[DFT-r2SCAN] cubic perovskite SrCoO3 in Pm-3m, (210) surface: work function = 5.02 eV
[DFT-PBEsol] Sm2FeGe4 in Amm2, (115)-oriented surface: surface energy = 1.24 J/m2
[DFT-r2SCAN] In2GeSe in P-4m2, (113)-oriented surface: surface energy = 0.54 J/m2
[DFT-r2SCAN] Ca3In(BO3)3 in R-3: net moment = 0.00 μB/atom
[r2SCAN+rVV10] BiInTe2 in R-3m, (21-34)-oriented surface: surface energy = 0.42 J/m2
[diffusion Monte Carlo on cohesion (with LDA's fixed nodes)] LiBeP in P4/nmm: cohesive energy by diffusion Monte Carlo = 3.43 eV per atom
[DFT-HSE06] Cd8Te7S in F-43m, temperature: 300: lattice thermal conductivity along c at 300 K by the Boltzmann equation in HSE06 = 4.48 W/(m K)
[DFT-r2SCAN] B-Ta2O5: density = 8.75 g/cm³, cohesive energy = 7.39 eV/atom; vs experimental value: Ta2O5 (phase not stated): density 8.2 g/cm³ (given as specific gravity); Ta2O5 (rhombic): cohesive energy 7.1745 eV per atom (0 K)
[r2SCAN+rVV10] half-Heusler ThNiSn: bulk modulus = 109 GPa
[DFT-HSE06] hexagonal antiperovskite Ba3SbN: calculated band gap = 1.43 eV
[DFT-PBEsol] TaFeGe in Pnma, (013)-oriented surface, NSP calculation: work function = 4.53 eV
[DFT-PBEsol] YV6Sn6 in P6/mmm: net moment = 0.00 μB/atom
[DFT-r2SCAN] Zr3Co in Cmcm, (001)-oriented surface: work function = 2.99 eV
[DFT-HSE06] Mg2Cd2Te3Se in Cmm2: calculated band gap = 2.20 eV
[HSEsol] Cu2MgSnS4 in I-42m, anion: S: energy of hydrolysis to H2S = -0.24 eV per H₂O
[DFT-r2SCAN] FeTa4S8 in P63/mmc: largest atomic moment = 3.22 μB, magnetisation = 0.16 T, size of the spin polarisation at Fermi level = 7 %, lead of parallel spins over the best other order = 16 meV per magnetic atom
[DFT-r2SCAN] CaY6Si2S14 in P3: energy of formation = -1.95 eV/atom
[DFT-HSE06] K2Pb3MnO8 in R3m: volume = 17.7 Å³/atom
[DFT-HSE06] LaCrO3 in Pnma: calculated least direct gap = 4.44 eV; vs experimental value: optical gap 3.4 eV (orthorhombic, optical measurement)
[DFT-r2SCAN] La2Mn3Cu9As7 in P-6: largest atomic moment = 4.04 μB, magnetisation = 0.00 T, lead of parallel spins over the best other order = -107 meV per magnetic atom
[DFT-HSE06] C2Cl4F2 in P21/c: calculated band gap = 6.65 eV
[DFT-r2SCAN] Ca2MoO4 in Pbca: largest atomic moment = 0.93 μB, magnetisation = 0.00 T, lead of parallel spins over the best other order = -16 meV per magnetic atom
[DFT (HSE06)] CuV2O6 in P-1: band gap of the HSE06 run from which G0W0 starts = 3.31 eV
[DFT-r2SCAN] LaCrGe3 in P63/mmc: volume = 19.8 Å³/atom; vs experimental value: volume 19.20 Å³/atom (295 K, diffraction)